formula; space group; system; theory; result; experimental value
intermetallic Rh4Pd2Pt; R3m; -; r2SCAN; "shear modulus G 99 GPa; E 262 GPa"; -
zinc beryllium telluride (ZnBeTe2); I-42d; -; HSE06 with spin-orbit coupling where it matters, at 300 K; density of states effective mass of holes calculated with the HSE06 hybrid functional 0.69 m₀; -
Cu2BeSiTe4; I-42m; (001) surface; r2SCAN; surface energy per unit area 0.47 J/m^2; -
scandium platinum germanide (Sc16Pt7Ge8); Pm; -; r2SCAN; energy above the convex hull of competing phases 41 meV/atom; -
Mg2RhCuSb2; P-4m2; neutral Mg vacancy; r2SCAN; change in total cell magnetization due to one vacancy 0.00 μB; -
SrV11As8O35; P4; -; r2SCAN+U; E_form -2.08 eV per atom; -
Zn5OS4; P1; -; a hybrid's calculation of manganese's light (HSE06 ΔSCF on r2SCAN+U's structure, scaled to measurement); emission energy E_em of Mn²⁺ 2.22 eV; -
yttrium iron silicide (Y2Fe3Si5); P4/mnc; -; r2SCAN; computed bandgap 0.00 eV; band gap 0 eV (tP40 (Fe3Sc2Si5 type), a metal, no gap)